{"compound": "Ag₇Cd₆", "space_group": "R3̄m", "method": "r2SCAN+rVV10", "bulk modulus [GPa]": 85}
{"compound": "MoPd", "space_group": "Pmma", "method": "DFT (r2SCAN)", "bulk modulus [GPa]": 247}
{"compound": "LiHf₃Rh₄", "space_group": "P4/mmm", "method": "DFT (r2SCAN)", "bulk modulus [GPa]": 158}
{"compound": "K₂Pd₃P₂", "space_group": "P2₁/c", "method": "DFT (r2SCAN)", "bulk modulus [GPa]": 56}
{"compound": "AlAsO3", "space_group": "R-3", "method": "r2SCAN+rVV10", "bulk modulus [GPa]": 57}
{"compound": "Y₂Ir₃Si₅", "space_group": "Ibam", "method": "DFT (r2SCAN)", "bulk modulus [GPa]": 176}
{"compound": "Zr4Co2In5", "space_group": "P2/m", "method": "DFT (PBEsol)", "bulk modulus [GPa]": 104}
{"compound": "BaIn₂Te₂Se₂", "space_group": "F222", "method": "r2SCAN+rVV10", "bulk modulus [GPa]": 27}
{"compound": "CaZr7Ta8C16", "space_group": "P-1", "method": "DFT (r2SCAN)", "bulk modulus [GPa]": 271}
{"compound": "Ca2CuIn3", "space_group": "Cm", "method": "DFT (r2SCAN)", "bulk modulus [GPa]": 50}
{"compound": "CaPd₂Ag", "space_group": "I4/mmm", "method": "DFT (PBEsol)", "bulk modulus [GPa]": 103}
{"compound": "Zr6N", "space_group": "P-31m", "method": "r2SCAN+rVV10", "bulk modulus [GPa]": 114}
{"compound": "Sr₂PtAgSn₂", "space_group": "Pmc2₁", "method": "r2SCAN+rVV10", "bulk modulus [GPa]": 65}
{"compound": "AgIn₂PSe₂", "space_group": "I4̄m2", "method": "r2SCAN+rVV10", "bulk modulus [GPa]": 59}
{"compound": "SrEr₂O₄", "space_group": "Pnma", "method": "DFT (r2SCAN)", "bulk modulus [GPa]": 131}
{"compound": "trigonal cesium antimony bromide", "experiment": "bulk modulus 13.1 GPa (trigonal layered halide perovskite, powder, high-pressure synchrotron XRD)", "method": "DFT (r2SCAN)", "bulk modulus [GPa]": 12}